* Cd3MgO8Zn4 (space group Cm), neutral zinc monovacancy (site 1 of 3), 32-atom cell, chemical potentials of the pure elements: GGA-PBEsol formation energy 5.65 eV
* NbO5Ta (space group P2_1/m), nitrogen at the oxygen position (next to 1 Nb and 1 Ta), 1 of 20 replaced: GGA-PBE a-axis lattice constant 3.948 Å, lattice parameter b 3.850 Å, c 13.15 Å, average distance from the dopant site to its 2 nearest neighbors 1.951 Å, volume change per atom 0.372 %
* In2Ga3As5 (space group R3m), (11-20) surface, 6.3 Å film: GGA-PBE valence band maximum below the vacuum level 4.98 eV
* SSe5Sn3 (space group R3), two-dimensional crystal, 1L: PBE+rVV10L (remark: doubtful) valence band maximum below the vacuum level 6.10 eV
* perovskite CrO3Y(100) surface, 8.4-Å-thick slab: r²SCAN (remark: not the ground state) valence band maximum below the vacuum level 4.72 eV
* rhombohedral graphite (C) (space group R-3m): rev-vdW-DF2 calculated HOMO-LUMO gap 0.000 eV
* SnTe4Zr (space group P3m1), neutral zirconium monovacancy, calculated in a cell of 24 atoms: GGA-PBE density of electronic states g(E) within roughly 0.4 eV on either side of the Fermi level 0.442 states/eV per atom
* O5Pb2W (space group C2/m): GGA-PBEsol a-axis lattice constant 14.16 Å, lattice parameter b 5.812 Å, c 7.337 Å, conventional unit cell angle β 112.7 degrees [expt.: a = 14.213, b = 5.801, c = 7.348 Å (single crystal, 297 K, single-crystal X-ray diffraction, on the paper's own axes)]